DFT results

According to r2SCAN+rVV10, Cs7Th6Br6Cl25 (space group R-3, rhombohedral) has an atomic volume of 30.2 A^3/atom.
According to r2SCAN+rVV10, RaPdI4 (space group P21/c, monoclinic) has an atomic volume of 38.4 A^3/atom.
According to DFT-r2SCAN, BaNi3V2O8(OH)2 (space group R-3m, rhombohedral) has an atomic volume of 11.5 A^3/atom. In the lab, BaNi3V2O8(OH)2 (C2/m) shows a volume of 11.60 Å³/atom (293 K, diffraction).
At the DFT-HSE06 level, CsCu2As (space group I41/amd) shows an atomic volume of 30.4 A^3/atom.
According to DFT-r2SCAN, Fr5Cu4O7(O2) (space group P1, triclinic) has an atomic volume of 24.0 A^3/atom.
According to DFT-r2SCAN, Zr2CuGa8 (space group P4/mmm, tetragonal) has an atomic volume of 16.8 A^3/atom.
According to DFT-PBE, BaSiO2(OH)2 (space group Fdd2, orthorhombic) has an atomic volume of 12.6 A^3/atom.
According to r2SCANh, quadruple perovskite CaCu3Fe4O12 (space group Im-3, cubic) has an atomic volume of 9.5 A^3/atom.